Simulation summary

PtCu5 (Cmmm), (010) surface, 5.4 Å film / r²SCAN / surface energy: 1.76 J/m2
(11-20) rhombohedral ordered Sn0.2Ge0.8S0.2Te0.8 surface (R3m), 6.3 Å thick / WC / ionization energy: 4.78 eV
rhombohedral ordered RuGe0.25Si0.75 (R3) / MACE-MPA-0 (machine-learned potential) / bulk modulus: 171 GPa
half-Heusler MgAuSn / GGA-PBE / lattice constant a: 6.509 Å / density: 8.189 g/cm³ / mean distance to the nearest neighbour: 2.818 Å / mean distance from Au to its 8 nearest neighbours: 2.818 Å; vs experimental value: a = 6.41 Å (filled zinc blende type)
monoclinic ordered Cd0.75Hg0.25S0.5Se0.5 (Pm), mercury-site aluminum (Al(Hg)), substituted fraction x = 1/4 / GGA-PBE / lattice constant a: 7.001 Å / lattice constant b: 4.312 Å / lattice constant c: 7.414 Å / mean distance from the doped site to its 4 nearest neighbours: 2.355 Å / change in volume per atom: -0.698 %
LiNbO3-type manganese titanate / rigid-ion Morse (force field) (remark: not the ground state) / volume: 10.8 Å³/atom; vs experimental value: MnTiO3 (R-3): volume = 10.89 Å³/atom (diffraction)
monoclinic HfSnSe2Te2 (Pm) / optB88-vdW (remark: doubtful: it includes the strain energy of another functional's geometry) / energy of formation: -0.63 eV/atom
Ge2PBr, bromine-site iodine (I(Br)) in a sheet, substituted fraction x = 1/8 / r²SCAN (remark: doubtful) / electron affinity: 4.25 eV
(100) tetragonal ordered HgS0.8Se0.2 surface (I-4m2), 6.3 Å thick / WC (remark: doubtful: it includes the strain energy of another functional's geometry) / surface energy: 0.33 J/m2
Al3P2As (P3m1), (11-20) surface, 9.8 Å film / HSE06@PBE / ionization energy: 6.01 eV
monoclinic ordered HfTe1.5S1.5 (Pm), ultrathin sheet, 1 monolayer / LDA / density of states within about 0.2 eV of the Fermi level: 0.203 states/eV per atom
Cd4HgTe5 (I-4) / Stillinger-Weber (force field) / volume: 33.9 Å³/atom